KICl2 (P21/c): calculated and measured properties

Volume. Calculations give 32.1 Å³/atom with r²SCAN+rVV10. Experiment gives 33.47 Å³/atom (diffraction).